Computed values

compound & symmetry & theory & remark & result & measured \\
\hline
SrCd$_2$SbAs & No. 11 & r2SCAN+rVV10 & - & mean atomic volume 28 Å^3/atom & - \\
LiY3SiS7 & P63 & r2SCAN+rVV10 & - & max. k_t² 24.4 %; maximum longitudinal piezoelectric coefficient d$_{33}$ 61.5 pC/N; highest longitudinal piezoelectric stress constant 2.12 C/m²; maximum effective transverse piezoelectric coefficient e$_{31}$,f 2.04 C/m²; maximum piezoelectric voltage constant g$_{33}$ 191.2 mV m/N; highest thin-film figure of merit for energy harvesting (e31,f²/ε) 18.0 GPa & - \\
SrAl$_2$Te$_4$ & No. 97 & r2SCAN+rVV10 & - & electron DOS mass 0.30 m₀; minimum directional electron effective mass 0.27 m₀; largest principal value of the conduction-band effective mass tensor 0.33 m₀; vertical energy gap from the conduction band edge to the next band up 1.61 eV; density of states effective mass of holes m$_{dh}$ 1.25 m₀; hole effective mass in the lightest direction 0.41 m₀ & - \\
RbCdBr$_3$ & No. 62 & r2SCAN+rVV10 & - & total magnetic moment per atom 0.0 μ_B/atom & - \\
monoclinic CsO8P2Ta & No. 12 & DFT (r2SCAN) & without LO-TO splitting & top zone-centre optical mode 1291 cm⁻¹ & - \\
TlPb$_2$Br$_5$ & No. 140 & HSE06+D3 & - & calculated band gap E$_g$ 3.8 eV & - \\
Na4BaP2 & R-3m & DD-r2SCANH with spin-orbit coupling & - & calculated band gap E$_g$ 2.1 eV & - \\
CaMg$_5$Sb$_2$As$_2$ & No. 164 & hybrid DFT (HSE06) & - & calculated band gap E$_g$ 1.4 eV & - \\
KF & No. 225 & r2SCAN+rVV10 & - & total magnetic moment per atom 0.0 μ_B/atom & - \\
TeO$_2$ & No. 14 & r2SCAN+D4 & - & D$_{calc}$ 5.88 g/cm³; decomposition energy ΔE$_d$ (compound minus competing phases) 49 meV per atom & TeO2 (paratellurite, P41212): density 6 g/cm³ (293 K) \\
BaZr$_2$SnO$_6$ & No. 160 & r2SCAN+rVV10 & - & m$_h$* along the heaviest direction 1.45 m₀; splitting between the top two valence bands at the VBM 1.10 eV; minimum energy separation to the next conduction band for states near the CBM 0.00 eV; minimum energy spacing between the highest and second-highest valence bands near the band edge 0.99 eV; max(⟨m$_e$*⟩, ⟨m$_h$*⟩) 1.26 m₀; ratio of the larger to the smaller of the average electron and hole effective masses 1.27 & - \\
LuZn$_3$ & No. 62 & DFT (r2SCAN) & - & D$_{calc}$ 8.98 g/cm³; decomposition energy ΔE$_d$ (compound minus competing phases) -10 meV per atom; cohesive energy (E$_{coh}$) 2.56 eV atom⁻¹; electronic DOS g(E$_F$) 0.38 per eV per atom & - \\
RbAsH2 & Amm2 & r2SCAN+rVV10 & - & mean atomic volume 21 Å^3/atom & - \\
CdS & No. 156 & HSE06+D3 & - & mean atomic volume 24 Å^3/atom & CdS (F-43m): volume 24.81 Å³/atom (diffraction) \\
zinc-blende LiF & - & DFT (r2SCAN) & - & max. k_t² 8.1 %; maximum longitudinal piezoelectric coefficient d$_{33}$ 8.0 pC/N; highest longitudinal piezoelectric stress constant 0.59 C/m²; maximum effective transverse piezoelectric coefficient e$_{31}$,f 0.51 C/m²; maximum piezoelectric voltage constant g$_{33}$ 184.0 mV m/N; highest thin-film figure of merit for energy harvesting (e31,f²/ε) 7.1 GPa & - \\
BaPbAlTaO$_6$ & No. 216 & DFT (r2SCAN) & - & total magnetic moment per atom 0.0 μ_B/atom & - \\
L21 Cu$_2$TiIn & - & DFT (r2SCAN) & - & Fermi velocity (RMS average) 5.14 10⁵ m/s & - \\
RbLiCoH5 & Pmmm & DFT (r2SCAN) & - & total magnetic moment per atom 0.0 μ_B/atom & - \\
CsYBr$_3$ & No. 194 & r2SCAN+rVV10 & - & calculated band gap E$_g$ 0.0 eV & - \\
Ca$_3$In$_2$N$_4$ & No. 15 & DFT (r2SCAN) & - & static k value 30 & - \\
ThSb$_2$ & No. 129 & DFT (r2SCAN) & - & r2SCAN resistivity of a square wire of width 8 nm at room temperature 43.2 micro-ohm cm & - \\
PtO$_2$ & No. 62 & DFT (r2SCAN) & - & ΔH$_f$ -0.6 eV atom⁻¹ & PtO2 (phase not stated): formation enthalpy -133.98 kJ/mol (298 K) \\
Ba2PdTiO6 & Fm-3m & DFT (r2SCAN) & - & optical permittivity ε$_{opt}$ 8.88; wavenumber of the softest optical phonon 133 cm⁻¹; maximum zone-center phonon frequency with LO-TO splitting 716 cm⁻¹; largest principal refractive index 2.98; maximum principal value of the titanium Born effective charge tensor 9.38 e & - \\
LaThP$_2$ & No. 166 & DFT (r2SCAN) & - & minimum plasma frequency over all directions 4.13 eV; ħω_p (largest principal component) 4.54 eV; Fermi velocity (RMS average) 6.97 10⁵ m/s; resistivity × mean free path (ρλ) 19.3 10⁻¹⁶ Ω m²; resistivity × electron MFP, best axis 17.6 10⁻¹⁶ Ω m²; ρ × λ (worst-case axis) 20.3 10⁻¹⁶ Ω m² & - \\